First-principles data

[r²SCAN+D3(BJ)-ATM] LaSeO3F (P21/m), (001) surface, 6.7 Å film: electron affinity = 1.4 eV
[DFT-r2SCAN] Nb6Mo5Ge (C2/m), Ta substituting for Mo (site 3 of 3), 1 in 10: lattice constant a = 7.914 Å, lattice constant b = 13.67 Å, lattice constant c = 4.541 Å, mean distance from the doped site to its 14 nearest neighbours = 2.993 Å, change in volume per atom = 0.554 %
[DFT-r2SCAN] Sc2Ru3In (Cmmm), neutral Sc monovacancy (V_Sc), cell size N_atoms = 24: density of states within about 0.4 eV of the Fermi level = 0.748 states/eV per atom
[rVV10] HMnCl3 (P-1), 2D form, 2 ML (remark: not the ground state): largest spin moment on one atom = 4.458 μB
[DSH] CrAl (Fd-3m), Mn at the Cr position (Mn_Cr), on 1 of 16 sublattice sites: calculated gap between filled and empty levels = 0.000 eV
[HSE12] HgZn5S4Se2 (P3m1), As at the S position (As_S) (site 1 of 4), on 1 of 16 sublattice sites: calculated gap between filled and empty levels = 0.000 eV
[optB88-vdW] tetragonal Pt3Al (P4/mbm), Sb at the Al position (Sb_Al), on 1 of 8 sublattice sites: density of states within about 0.4 eV of the Fermi level = 0.494 states/eV per atom
[DFT-r2SCAN] Ag3AsS4 (silver tetrathioarsenate) (I-42m): volume = 23 Å³ per atom; vs measured: Ag3AsS4 (Pmn21): volume 22.33 Å³/atom (diffraction)
[HSE12s] Fe2PtPdNi2 (P4/mmm) (remark: doubtful: the run may have ended in a false, metastable or unconverged electronic or spin state): density of states within about 0.2 eV of the Fermi level = 0.323 states/eV per atom, spin polarisation near the Fermi level = -34.97 %, largest spin moment on one atom = 3.474 μB
[DFT-HSE06] Ni5Ga2Sb (I4/mmm), (100) surface, 9.3 Å film: work function = 4.7 eV
[r²SCAN+SOC] Hf4VC5(110) (I4/mmm), 9.1 Å thick (remark: doubtful: it includes the strain energy of another functional's geometry): surface energy = 1.6 J/m²
[DFT-r2SCAN] K2TlVSe4 (I-42m): calculated smallest direct gap = 1.484 eV
[DFT-PBEsol] RuNi3Cu2(11-20) (P3m1), 6.3 Å thick: mean distance to the nearest neighbour = 2.395 Å, distance between the film's outermost nuclei = 4.996 Å, shortest distance between two atoms = 2.321 Å
[DFT-PBEsol] TaNbAu (P4/nmm): density of states within about 0.4 eV of the Fermi level = 0.713 states/eV per atom, energy of mixing from Nb2Au and Ta2Au in the P4/nmm structure = -2.188 meV/atom
[DFT-PBEsol] Nb5As4 (I4/m), Ti substituting for Nb (12-fold site), 1 in 15: density of states within about 0.4 eV of the Fermi level = 0.453 states/eV per atom
[PBEsol+DMFT] Fe12Si3Ge (Pm-3m): largest lasting moment of a d shell in the paramagnet = 2.328 μB, largest instantaneous moment of a d shell = 2.595 μB
[SOGGA] Y4SiGeS2 (I-4m2), Bi at the Ge position (Bi_Ge), on 1 of 4 sublattice sites (remark: doubtful: it includes the strain energy of another functional's geometry): substitution energy = 0.4 eV
[HISS] AuCu3Sn4 (P-3m1), neutral Cu-on-Au antisite (Cu_Au), cell size N_atoms = 48: density of states within about 0.4 eV of the Fermi level = 0.274 states/eV per atom
[DFT-PBEsol] Al4Zr2C5 (R-3m), Pb at the Zr position (Pb_Zr), on 1 of 6 sublattice sites: density of states within about 0.4 eV of the Fermi level = 0.184 states/eV per atom
[DFT-PBEsol] SbTeSe (P-1) (remark: doubtful: the k-mesh, or the interpolation on it, may be too coarse): shear modulus (Hill average) = 11.62 GPa, Young's modulus (Hill average) = 29.84 GPa
[DFT-r2SCAN] V2RhGa (I4/mmm), (100) surface, 10.3 Å film: surface energy = 2.4 J/m²
[PET-OMAD-S (machine-learned potential)] Sc6Sn2Si (P-62m) (remark: without LO-TO splitting): highest zone-center phonon = 342 cm⁻¹
[rVV10] α-diarsenic tritelluride, S at the As position (S_As) (3-fold site), on 1 of 12 sublattice sites: substitution energy = 0.6 eV
[HSE12s] MoRu5 (Amm2): density of states within about 0.4 eV of the Fermi level = 0.676 states/eV per atom
[r²SCAN+SOC] Sc6Sn2O (Fm-3m), neutral Sn monovacancy (V_Sn), cell size N_atoms = 36: density of states within about 0.4 eV of the Fermi level = 1.112 states/eV per atom
[HSE06+D3] AuHS (Aem2), 2D form, 2 ML: cleavage energy = 0.3 J/m²
[DFT-r2SCAN] beta-trilithium tantalate, Ru at the Ta position (Ru_Ta), on 1 of 4 sublattice sites: net spin moment of the cell = 3 μB
[vdW-DF-cx] LaMnSbO6(11-20) (P312), 5.1 Å thick (remark: doubtful: it includes the strain energy of another functional's geometry): surface energy = 1.3 J/m²
[DFT-PBEsol] V3PtN(110) (C2/m), 10.6 Å thick: density of states within about 0.2 eV of the Fermi level = 0.909 states/eV per atom
[DFT-PBEsol] Ta2RuFe3 (P6_3/mmc), neutral Fe monovacancy (V_Fe), supercell size: 36 atoms, reference: pure elements (remark: doubtful): formation energy = 2.2 eV
[HSE12s] SrPt2ZnGe, film, in (100) orientation,, around 9 Å in thickness, indices relative to the ordered structure's axes, outermost Pt exchanged for Ir: work function = 3.8 eV
[r²SCAN-L] MgPtCuIn (F-43m): density of states within about 0.2 eV of the Fermi level = 0.291 states/eV per atom, mean Fermi velocity = 11.41 10⁵ m/s